First-principles data

[r2SCAN+U] monoclinic Co7Sb2O12 in C2: E_f = -1.43 eV/atom
[r2SCAN] trigonal Ca3N2 in P-3m1: E_f = -0.87 eV/atom [observed: Ca3N2 (Ia-3): formation enthalpy = -431 kJ/mol, or -0.893 eV/atom (298 K, Barin thermochemical tables)]
[r2SCAN+U] KCaCrF6 in P-31c: E_f = -3.46 eV/atom
[r2SCAN+U] ZnMnO3 in Pnma: E_f = -1.73 eV/atom